Calculated properties

Within r²SCAN+D3(BJ), a sheet of calcium chloride (CaCl2) (-1.5% uniaxial strain in its plane, at right angles to a shortest lattice vector) is found to have a theoretical minimum direct band gap of 6.689 eV.
As measured, MgZn2O3 (alloy, P63mc) has a band gap of 3.99 eV (film, optical transmission). Within DFT-PBEsol, magnesium zinc oxide (MgZn2O3) (P3m1, No. 156) (-2.4% biaxial strain in the (0001) plane) is found to have a theoretical minimum direct band gap of 1.104 eV.